DFT results

With DFT-LDA, we obtain for monoclinic Al<sub>2</sub>GaS<sub>3</sub> (C2/m, no. 12) a theoretical bandgap energy of 1.76 eV.
Calculations on tetragonal Hg<sub>4</sub>CoY<sub>5</sub> (P4/mmm, no. 123) with HSE03 yield a theoretical bandgap energy of 0.00 eV.
Calculations on rhombohedral PdErO<sub>2</sub> (R-3m, no. 166) with hybrid DFT (HSE06) yield a theoretical bandgap energy of 0.00 eV.
Calculations on SrZn2F6 (C2/m) with hybrid DFT (HSE06) yield a theoretical bandgap energy of 6.84 eV.
With HSE06+D3, we obtain for SiF4 (C2/c) (+1% biaxial strain in the (001) plane) a theoretical bandgap energy of 10.26 eV.
With evGW@r²SCAN, we obtain for monoclinic Bi<sub>2</sub>NaLiSe<sub>4</sub> (P2/m, no. 10) a theoretical bandgap energy of 1.87 eV.
Calculations on cubic NbC (Fm-3m, no. 225) (keeping the HfC lattice) with DFT (r2SCAN) yield a theoretical bandgap energy of 0.00 eV. Experimentally, unstrained NbC (Fm-3m) has a band gap of 0 eV (a metal, no gap).
Calculations on hexagonal In<sub>3</sub>Cu<sub>2</sub>Ti<sub>3</sub> (P-62m, no. 189) with DFT (r2SCAN) yield a theoretical bandgap energy of 0.00 eV.